First-principles data

Hf6GaSb2 (P-62m) was studied in MACE-MPA-0 (machine-learned potential), where its Voigt–Reuss–Hill shear modulus equals 52.40 GPa, its Young's modulus (Voigt–Reuss–Hill average) equals 137.5 GPa, its C11 equals 190.2 GPa, its C12 equals 98.22 GPa, its C13 equals 96.96 GPa and its C33 equals 142.7 GPa.
Sn_{Ge} (site 1 of 2) in γ-GeSe (P63mc, no. 186) (site fraction 1/16) was studied in r2SCANh, where its calculated largest spacing between adjacent energy levels near the Fermi level equals 0.484 eV and its calculated occupied-unoccupied gap equals 0.484 eV. In experiments on GeSe (P63mc), the optical gap is 0.5 eV (nanostructure, doped, 295 K, synchrotron FTIR absorbance).
Within LDA, N_{i}⁰ in Ta3MoS6Se2 (Imm2, no. 44) (24 atoms/cell) is found to have a DOS within ~0.4 eV of EF of 0.368 states/eV per atom.
Al_{Sn} in SnGe4 (C2/m, no. 12) (site fraction 1/6) was studied in HSE06 (remark: doubtful: it includes the strain energy of another functional's geometry), where its substitution energy E_sub equals -0.4 eV.
Re substituting for Pd in L12 PdCu3 (Pm-3m) (1 in 8) was studied in SevenNet-0 (machine-learned potential), where its substitution energy E_sub equals 1.9 eV.
Within LDA, a two-dimensional crystal of Al2Te5 (C2/m, no. 12) (3-layer slab) is found to have a CBM depth below vacuum of 4.0 eV.
Li2CuTaTe4 (P-42m, no. 111) was studied in PBEsol (remark: doubtful), where its reciprocal of the direction-averaged inverse hole effective mass equals 0.760 m0.
β-MoGe2 (I4/mmm, no. 139) was studied in PBEsol+DMFT, where its largest local d moment surviving at long times in the paramagnet equals 0.067 μ_B and its maximum instantaneous local moment of a d shell equals 1.712 μ_B.